Simulation summary

| Crystal | Space group | Theory | Remark | Result | experimental value |
|---|---|---|---|---|---|
| NaV2Se4 | P21/m | DFT-r2SCAN | the magnetic order is undecided | max. atomic moment 1.60 μ_B; magnetisation μ0M 0.22 T; magnitude of the spin polarisation of the Fermi-level density of states 60 %; energetic preference for ferromagnetism over the lowest-lying alternative ordering 1 meV per magnetic atom | - |
| MoMn | Pm3̄m | DFT-r2SCAN | - | max. atomic moment 2.74 μ_B; magnetisation μ0M 0.58 T; magnitude of the spin polarisation of the Fermi-level density of states 49 % | - |
| Cs₂CrI₄ | P2₁/c | r2SCAN+rVV10 | - | max. atomic moment 3.71 μ_B; magnetisation μ0M 0.00 T; energetic preference for ferromagnetism over the lowest-lying alternative ordering -2 meV per magnetic atom | - |
| K₂CuFeI₆ | P2₁/c | r2SCAN+rVV10 | - | max. atomic moment 3.75 μ_B; magnetisation μ0M 0.00 T; energetic preference for ferromagnetism over the lowest-lying alternative ordering -78.5 meV per magnetic atom | - |
| Ba₂ScOsO₆ | I4/mmm | DFT-r2SCAN | - | max. atomic moment 1.21 μ_B; magnetisation μ0M 0.00 T; energetic preference for ferromagnetism over the lowest-lying alternative ordering -158 meV per magnetic atom | - |
| Bi₂VTe₄ | R3̄m | r2SCAN+rVV10 | - | max. atomic moment 2.70 μ_B; magnetisation μ0M 0.16 T; energetic preference for ferromagnetism over the lowest-lying alternative ordering 0.0 meV per magnetic atom | - |
| Mn₄FeCo₂ | R3̄m | DFT-r2SCAN | - | max. atomic moment 3.47 μ_B; magnetisation μ0M 0.91 T; magnitude of the spin polarisation of the Fermi-level density of states 11 %; energetic preference for ferromagnetism over the lowest-lying alternative ordering -93 meV per magnetic atom | - |
| NiPd₂Pt | I4/mmm | DFT-PBE | - | max. atomic moment 0.89 μ_B; magnetisation μ0M 0.39 T; magnitude of the spin polarisation of the Fermi-level density of states 68 %; energetic preference for ferromagnetism over the lowest-lying alternative ordering 75 meV per magnetic atom | - |
| Hf₃Ni₂Os₃B₂ | Pmc2₁ | DFT-r2SCAN | - | max. atomic moment 0.23 μ_B; magnetisation μ0M 0.03 T; magnitude of the spin polarisation of the Fermi-level density of states 15 %; energetic preference for ferromagnetism over the lowest-lying alternative ordering 1 meV per magnetic atom | - |
| CsOsTeO₆ | Imma | r2SCAN+rVV10 | - | max. atomic moment 1.12 μ_B; magnetisation μ0M 0.00 T; energetic preference for ferromagnetism over the lowest-lying alternative ordering -157.1 meV per magnetic atom | - |
| Cs₄Pu₃O₁₂ | C2/m | DFT-r2SCAN | - | max. atomic moment 1.72 μ_B; magnetisation μ0M 0.00 T | - |
| FeSbO₃ | P4mm | PBE+U | - | max. atomic moment 3.58 μ_B; magnetisation μ0M 0.00 T; energetic preference for ferromagnetism over the lowest-lying alternative ordering -127 meV per magnetic atom | - |
| Mn₂SbBr | P3̄m1 | r2SCAN+U+rVV10 | - | max. atomic moment 4.56 μ_B; magnetisation μ0M 0.00 T; energetic preference for ferromagnetism over the lowest-lying alternative ordering -118.9 meV per magnetic atom | - |
| Na₂FeO₂(OH) | Cc | DFT-r2SCAN | - | max. atomic moment 3.56 μ_B; magnetisation μ0M 0.00 T; energetic preference for ferromagnetism over the lowest-lying alternative ordering -186 meV per magnetic atom | - |
| TiV₂Co₃B₃ | Amm2 | DFT-r2SCAN | - | max. atomic moment 1.09 μ_B; magnetisation μ0M 0.54 T; magnitude of the spin polarisation of the Fermi-level density of states 58 %; energetic preference for ferromagnetism over the lowest-lying alternative ordering 47 meV per magnetic atom | - |
| Li₂FeSiO₄ | P2₁/c | r2SCAN+U | - | max. atomic moment 3.33 μ_B; magnetisation μ0M 0.00 T; energetic preference for ferromagnetism over the lowest-lying alternative ordering -5 meV per magnetic atom | - |
| KNiAs | Pnma | DFT-r2SCAN | - | max. atomic moment 0.26 μ_B; magnetisation μ0M 0.07 T; magnitude of the spin polarisation of the Fermi-level density of states 26 %; energetic preference for ferromagnetism over the lowest-lying alternative ordering 0.0 meV per magnetic atom | - |
| La₂CoMnO₆ | P2₁/c | r2SCAN+U | - | max. atomic moment 2.68 μ_B | - |
| Li₃Ti₃Cl₁₄ | P1 | r2SCAN+U | the magnetic order is undecided | max. atomic moment 0.81 μ_B; magnetisation μ0M 0.02 T; energetic preference for ferromagnetism over the lowest-lying alternative ordering 0.0 meV per magnetic atom | - |
| MnRhIr₂Si₂ | Pmn2₁ | DFT-r2SCAN | - | max. atomic moment 3.78 μ_B; magnetisation μ0M 0.58 T; magnitude of the spin polarisation of the Fermi-level density of states 48 %; energetic preference for ferromagnetism over the lowest-lying alternative ordering 29.9 meV per magnetic atom | - |
| Mg₃MnS₄ | Pm3̄m | DFT-r2SCAN | - | max. atomic moment 4.32 μ_B; magnetisation μ0M 0.00 T; energetic preference for ferromagnetism over the lowest-lying alternative ordering -100 meV per magnetic atom | - |
| CaNi | Pm-3m | DFT-r2SCAN | - | max. atomic moment 0.52 μ_B; magnetisation μ0M 0.06 T; magnitude of the spin polarisation of the Fermi-level density of states 44 %; energetic preference for ferromagnetism over the lowest-lying alternative ordering 3.8 meV per magnetic atom | - |
| CaFe₅O₈ | I4̄m2 | r2SCAN+U | - | max. atomic moment 4.01 μ_B; magnetisation μ0M 1.15 T; energetic preference for ferromagnetism over the lowest-lying alternative ordering -47 meV per magnetic atom | - |
| Mg₄NiS₅ | R3̄m | r2SCAN+rVV10 | - | max. atomic moment 1.48 μ_B; magnetisation μ0M 0.14 T; energetic preference for ferromagnetism over the lowest-lying alternative ordering 0.0 meV per magnetic atom | - |
| VO | P3̄m1 | r2SCAN+U | - | max. atomic moment 2.18 μ_B; magnetisation μ0M 0.00 T; energetic preference for ferromagnetism over the lowest-lying alternative ordering -377.3 meV per magnetic atom | - |
| MgTi₂O₄ | P4̄m2 | DFT-PBE | - | max. atomic moment 0.38 μ_B; magnetisation μ0M 0.08 T; magnitude of the spin polarisation of the Fermi-level density of states 56 %; energetic preference for ferromagnetism over the lowest-lying alternative ordering -2 meV per magnetic atom | - |
| EuTa₂W₂C₅ | R3̄m | DFT-r2SCAN | - | max. atomic moment 6.41 μ_B; magnetisation μ0M 0.65 T; magnitude of the spin polarisation of the Fermi-level density of states 17 %; energetic preference for ferromagnetism over the lowest-lying alternative ordering 9 meV per magnetic atom | - |
| Cs₂MnPdCl₆ | I4/mmm | r2SCAN+U+rVV10 | - | max. atomic moment 4.30 μ_B; magnetisation μ0M 0.00 T; energetic preference for ferromagnetism over the lowest-lying alternative ordering -24 meV per magnetic atom | - |
| EuSc₂Ge₂ | I4/mmm | DFT-PBE | - | max. atomic moment 6.75 μ_B; magnetisation μ0M 0.66 T; magnitude of the spin polarisation of the Fermi-level density of states 27 %; energetic preference for ferromagnetism over the lowest-lying alternative ordering 1 meV per magnetic atom | - |
| BaLaCo₂O₆ | P4₂/mmc | DFT-r2SCAN | - | max. atomic moment 2.63 μ_B; magnetisation μ0M 0.50 T; energetic preference for ferromagnetism over the lowest-lying alternative ordering 20 meV per magnetic atom | Ba0.5La0.5CoO3 (P4/mmm): saturation moment per atom 0.4 μB (5 K, SQUID magnetometry) |
| Cu₃Co₃O₈ | P4̄m2 | r2SCAN+U | - | max. atomic moment 2.55 μ_B; magnetisation μ0M 0.52 T; magnitude of the spin polarisation of the Fermi-level density of states 100 %; energetic preference for ferromagnetism over the lowest-lying alternative ordering 368 meV per magnetic atom | - |
| SrLaCoO₄ | P4/nmm | r2SCAN+U | - | max. atomic moment 2.73 μ_B; magnetisation μ0M 0.00 T | - |